First-principles data

## trigonal In4Al2N5P [P3m1]
LDA results
volume per atom: 14.9 Å^3/atom

## orthorhombic Ti3MoCN [Imm2], ε_[010] = +1.5%, uniaxial
r2SCAN results
volume per atom: 13.0 Å^3/atom

## monoclinic Zr3CN2 [C2/m], C2/m-type order, 44% pairs of dissimilar atoms
vdW-DF-cx results
volume per atom: 12.3 Å^3/atom

## cubic PdSi [F-43m], under 12 GPa
RPBE results
volume per atom: 18.6 Å^3/atom
observed: PdSi (Pnma) at ambient pressure: volume 14.51 Å³/atom (diffraction)

## trigonal Ge2SbScTe5 [P3m1]
rev-vdW-DF2 results
volume per atom: 29.1 Å^3/atom

## Na3B2Ta2NbO12 [Amm2]
SevenNet-l3i5 (machine-learned potential) results
volume per atom: 13.1 Å^3/atom

## orthorhombic ZrVW [Imma], under biaxial strain of -1.5% in the (001) plane
PET-MAD-S 1.6 (machine-learned potential) results
volume per atom: 17.4 Å^3/atom

## zinc-blende ZnS [F-43m], under biaxial strain of +1% in the (111) plane
PBE results
volume per atom: 20.5 Å^3/atom
observed: unstrained ZnS (F-43m): volume 20.51 Å³/atom (diffraction)

## Sc2GaAlN4 [Imm2]
PET-OMat-S (machine-learned potential) results
volume per atom: 10.5 Å^3/atom

## rhombohedral MgGePBi [R3m], under 4 GPa
PET-MAD-S 1.6 (machine-learned potential) results
volume per atom: 24.1 Å^3/atom

## trigonal Ni5Cu3Al4 [P3m1], under 20 GPa
MACE-MPA-0 (machine-learned potential) results
volume per atom: 10.8 Å^3/atom

## tetragonal PbTiO2Se [P4/mmm]
r2SCAN results
volume per atom: 16.5 Å^3/atom

## monoclinic Cd6S3Se2Te [Cm], ε_[001] = -1.5%, uniaxial
PET-OMat-S (machine-learned potential) results
volume per atom: 28.8 Å^3/atom

## Ti6AgAu [P4/mmm], P4/mmm order with 67% unlike pairs
PBE results
volume per atom: 17.0 Å^3/atom

## cubic CdCoO3 [Pm-3m]
PET-OMat-S (machine-learned potential) results
volume per atom: 10.9 Å^3/atom

## monoclinic Rb2SrPbBr6 [P2_1/c]
PBE results
volume per atom: 40.0 Å^3/atom